DFT results

crystal; symmetry; system; theory; remark; result; experiment
GaNiS2Br2; Pmm2, no. 25; nanosheet, 2 layers thick; rVV10; -; "average nearest-neighbor distance ⟨dNN⟩ 2.402 angstrom; vertical distance between the top and bottom atoms 13.03 angstrom; average interlayer distance d 7.569 angstrom"; -
PbSnS2(110); P4/mmm, no. 123; 14.6 Å thick; GGA-PBEsol; -; theoretical band gap 0.00 eV; bulk PbSnS2 (Pnma): optical gap 1.05 eV
rock salt HfN; -; -; PET-MAD-S 1.6 (machine-learned potential); -; bulk modulus K 232 GPa; bulk modulus 260 GPa
W4Ti; C2/m, no. 12; -; GGA-PBE; -; volume 16.1 Å³ per atom; -
WSSe; P-6m2, no. 187; neutral S vacancy (V_{S}), cell size N_atoms = 24; PBE+D3(BJ); -; "mean outward relaxation of the nearest neighbours around the defect -0.039 angstrom; maximum displacement of a host atom from its unrelaxed position 0.044 angstrom"; -
MoGeSi(110); I4mm, no. 107; 11.4 Å thick; MACE-MPA-0 (machine-learned potential); -; surface energy per unit area 1.53 J/m²; -
Ag4Br3Cl; P-43m; -; r²SCAN; -; volume 29.5 Å³ per atom; -
CaPd5; P6/mmm; Sr substituting for Ca, 1 in 6; GGA-PBE; -; density of states within about 0.4 eV of the Fermi energy 0.818 states/eV per atom; -
Co; Fm-3m; (111) surface, 12.2 Å film; GGA-PBE; -; work function 5.00 eV; Co (fcc, Fm-3m): work function 5 eV
MoN; P63/mmc, no. 194; neutral Mo vacancy (V_{Mo}) (site 2 of 2), Mo-rich limit, 32-atom supercell; PET-MAD-S 1.6 (machine-learned potential); -; formation enthalpy -0.15 eV; -
Hf2CoCu; P4/mmm; neutral Cu vacancy, 32-atom cell, from the pure elements; GGA-PBEsol; -; formation enthalpy 0.95 eV; -
GeSb; Fm-3m; (001) surface, 8.6 Å film; MS2; -; density of states within about 0.2 eV of the Fermi energy 0.495 states/eV per atom; -
NbAsO5; Pnma, no. 62; -; HSE06@PBE; -; theoretical band gap 4.41 eV; -
MoWTe2Se2; Pm, no. 6; -; DFT-LDA; -; directionally averaged hole effective mass (harmonic mean) 1.351 m_e; -
Ta2Si; I4/mcm; (101) surface, 9.7 Å film; GGA-PBE; doubtful: it includes the strain energy of another functional's geometry; surface energy per unit area 2.58 J/m²; -
Ga4Rb3CsS8; C2, no. 5; -; GGA-PBE; -; "directionally averaged hole effective mass (harmonic mean) 3.562 m_e; mixing energy relative to CsGaS2 and RbGaS2 in the C2/c structure 2.333 meV atom⁻¹"; -